AgScP2S6 (P-31c) was studied in HSE06+D3, where its volume equals 20.2 Å³ per atom. When it is measured, the volume is 21.28 Å³/atom (diffraction).

YAcSe3 (Pnma, no. 62) was studied in r2SCAN meta-GGA, where its volume equals 29.8 Å³ per atom.

Within r2SCAN+rVV10, GaSnO(BO3) (P1) is found to have a volume of 13.9 Å³ per atom.

Within HSE06 hybrid DFT, ordered Mg0.75Cd0.25O (Cmmm, no. 65) is found to have a volume of 10.3 Å³ per atom.

Within r2SCAN meta-GGA, Sc3Rh4In (Im-3m, no. 229) is found to have a volume of 16.4 Å³ per atom.

Within r2SCAN meta-GGA, Cs2TlI3 (P-3m1, no. 164) is found to have a volume of 53.5 Å³ per atom.

Within r2SCAN meta-GGA, Ra2ScSbO6 (Fm-3m, no. 225) is found to have a volume of 14.4 Å³ per atom.

Within DFT (PBEsol), YBiCu2S4 (P3m1, no. 156) is found to have a volume of 20.2 Å³ per atom.

BaPt2P2 (P4/mmm, no. 123) was studied in r2SCAN+rVV10, where its volume equals 20.2 Å³ per atom.

Within r2SCAN+rVV10, NaAsS2 (Cc) is found to have a volume of 23.0 Å³ per atom. Experimentally, NaAsS2 (P21/c) has a volume of 23.00 Å³/atom (diffraction).

Within vdW-DF-cx, LiRhH (P4/mmm, no. 123) is found to have a volume of 9.1 Å³ per atom.

Within r2SCAN+rVV10, Li3Cu4Se4 (C2/m, no. 12) is found to have a volume of 16.6 Å³ per atom.

Within r2SCAN meta-GGA, Y2ThRh9H3 (P-3m1) is found to have a volume of 13.6 Å³ per atom.

Sr3InGeN2 (P21/m, no. 11) was studied in r2SCAN+rVV10, where its volume equals 23.5 Å³ per atom.

Within rev-vdW-DF2, Ta2MoS6 (P3m1, no. 156) is found to have a volume of 18.8 Å³ per atom.

CaMn2Sb2 (P-3m1, no. 164) was studied in r2SCAN meta-GGA, where its volume equals 26.4 Å³ per atom.